We ran PET-MAD-S 1.6 (machine-learned potential) on neutral Ge_Si (site 2 of 3) in ordered Ge₀.₆₂₅Si₀.₃₇₅ (P1) (32-atom supercell, Si-rich conditions) and found that its defect formation energy is 0.01 eV.
We ran optB88-vdW on a free-standing 2D crystal of MoReS₄ (molybdenum rhenium sulfide) (Cm) (2 ML) and found that its cleavage energy is 0.49 J/m2.
We ran DFT (PBE) on InBNSb (R3m) and found that its theoretical bandgap energy is 0.00 eV.
We ran PBE+D3(BJ) on a free-standing 2D crystal of HfPtS₄ (hafnium platinum sulfide) (P2/m) (2 ML) (remark: doubtful: the cells may differ in a second way, such as a distortion that only some of them made, so their differences needn't come from the stated change) and found that its cleavage energy is 0.34 J/m2.
When a (101̄0) slab of gallium(III) nitride (GaN) (~8 Å thick) is calculated with PBE0@PBE, the theoretical minimum direct energy gap is 3.557 eV.
When the (101̄0) facet of NaBaP (sodium barium phosphide) (P6̄2m) (20.4-Å-thick slab) is calculated with DFT (PBEsol), the average nearest-neighbour interatomic distance is 3.038 angstrom, the z_max − z_min of the slab's atomic positions is 19.23 angstrom and the separation of the closest pair of atoms is 2.851 angstrom.
We ran DFT (PBEsol) on Cd_In in InAu₂Bi intermetallic (P6̄m2) (1 of 8 replaced) (remark: doubtful) and found that its density of states N(E) averaged over approximately EF ± 0.4 eV is 0.323 states/eV per atom.
We ran DFT (PBE) on TiCoSi (titanium cobalt silicide) (P6̄2m) and found that its density of states N(E) averaged over approximately EF ± 0.4 eV is 0.700 states/eV per atom.
We ran DFT (PBEsol) on La_Sr in BaSrSbVO₆ (F4̄3m) (1 of 4 replaced) and found that its M_tot per cell is 8.999 μ_B and its largest atomic spin magnetic moment is 1.589 μ_B.
We ran DFT (PBE) on the (010) facet of TiMo intermetallic (Cmmm) (4.7-Å-thick slab) and found that its density of states N(E) averaged over approximately EF ± 0.2 eV is 1.372 states/eV per atom.
When a sheet of HfSeTe is calculated with HSE06 hybrid DFT (remark: doubtful), the ionisation energy is 4.97 eV.
When the (010) facet of indium(II) telluride (InTe) (C2/m) (6.7-Å-thick slab) is calculated with PBE+D3(BJ), the electron affinity χ is 4.58 eV.
We ran DFT (PBE) on the (010) facet of nickel trialuminide (NiAl₃) (C2/m) (4.2-Å-thick slab) (remark: doubtful: the average over energy may be far from the value at the Fermi level itself, and can even change the other way) and found that its density of states N(E) averaged over approximately EF ± 0.2 eV is 0.486 states/eV per atom.
We ran r2SCAN meta-GGA on a neutral C vacancy (next to 1 Nb and 3 Si) in NbSiC2 (R3m) (28-atom cell, from the pure elements) and found that its defect formation energy is 1.73 eV.
We ran DFT-LDA on Si substituting for C (site 1 of 2) in Zr3C2 (R3m) (7.14% Si) (remark: doubtful: the average over energy may be far from the value at the Fermi level itself, and can even change the other way) and found that its density of states N(E) averaged over approximately EF ± 0.4 eV is 0.483 states/eV per atom.
When the ordered Sc₀.₇₅In₀.₂₅N(112̄0) surface (R3̄m) (8.0-Å-thick slab) is calculated with r2SCAN meta-GGA, the electron affinity χ is 3.08 eV.
When HfW3O8 (P1) is calculated with revTPSS (remark: doubtful: it includes the strain energy of another functional's geometry), the energy relative to the composition-weighted average of HfO₂ and WO₂ in their P21/c forms is 77.29 meV/atom.
When the (11-20) surface of CaHfO2F2 (R3m) (5.6 Å film) is calculated with DFT (PBE), the E_surf is 0.59 J/m2.
When the (010) facet of PbSnS₂ (lead tin sulfide) (Amm2) (6.1-Å-thick slab) is calculated with DFT (PBEsol), the E_surf is 0.51 J/m2.
We ran r2SCAN meta-GGA on Li2TaSbO6 (R3) and found that its a is 5.127 angstrom and its lattice parameter c is 13.68 angstrom.
We ran RPBE on ordered BaTi₀.₅Hf₀.₅O₃ (Fm3̄m) (remark: doubtful: it includes the strain energy of another functional's geometry) and found that its formation energy is -3.02 eV/atom.
We ran DFT (PBE) on neutral V_N (site 1 of 4) in TiHf₂CN₂ (P3m1) (supercell of 36 atoms) and found that its density of states N(E) averaged over approximately EF ± 0.4 eV is 0.303 states/eV per atom.
When the (010) surface of CoPdNi2 (C2/m) (3.9 Å film) is calculated with DFT (PBE), the average nearest-neighbour interatomic distance is 2.398 angstrom, the z_max − z_min of the slab's atomic positions is 2.724 angstrom and the separation of the closest pair of atoms is 2.244 angstrom.
We ran PBE+D3(BJ) on a free-standing 2D crystal of 3R-tungsten disulphide (thickness 1 layer) and found that its ionisation energy is 5.69 eV. Measurements on WS2 (R3m) find an ionisation energy of 5.74 eV (film, 1 layer).
We ran DFT (PBE) on the ordered Ga₀.₆Al₀.₄P₀.₈As₀.₂(100) surface (Imm2) (3.9-Å-thick slab) and found that its E_surf is 0.60 J/m2.
When Ni₂AlAs (nickel aluminum arsenide) (Pmc2₁) is calculated with MACE-MPA-0 (machine-learned potential), the average volume per atom is 13.7 A^3/atom.
We ran HSE06@PBE on a free-standing 2D crystal of 2H-WSSe (P6₃mc) (2 ML) and found that its theoretical minimum direct energy gap is 1.723 eV. Measurements on WSSe (alloy, P63/mmc) find an optical gap of 1.77 eV (1 layer, micro-photoluminescence peak).
When boron nitride (BN) (P6̄m2) is calculated with DFT-LDA, the average volume per atom is 8.5 A^3/atom. In experiments on BN (F-43m), the volume is 5.91 Å³/atom (diffraction).
When the (100) facet of VPtNi intermetallic (Imm2) (4.0-Å-thick slab) is calculated with DFT (PBEsol), the average nearest-neighbour interatomic distance is 2.419 angstrom, the z_max − z_min of the slab's atomic positions is 2.697 angstrom and the separation of the closest pair of atoms is 2.208 angstrom.
When Sb substituting for Ti in RbKTiCl6 (F-43m) (1 in 4) is calculated with DFT (PBEsol), the a is 9.854 angstrom, the average distance from the dopant site to its 6 nearest neighbors is 2.503 angstrom and the volumetric strain based on volume per atom is 2.226 %.
When Pt₆NiIrSi₈ (platinum nickel iridium silicide) (Cm) is calculated with PET-OMat-S (machine-learned potential), the G_VRH is 70.55 GPa, the Young's modulus E in the Hill approximation is 187.2 GPa, the highest Γ-point phonon frequency of the simulation cell is 424.7 cm^-1, the energy relative to the composition-weighted average of Pt₃NiSi₄ and Pt₃IrSi₄ in their Cm forms is 0.720 meV/atom, the Poisson's ratio νH in the Hill approximation is 0.327 and the longitudinal wave speed cL in a polycrystal is 4.875 km/s.
We ran DFT (PBE) on the ordered Ga₀.₆Al₀.₄Sb(112̄0) surface (R3m) (8.7-Å-thick slab) and found that its electron affinity χ is 4.04 eV.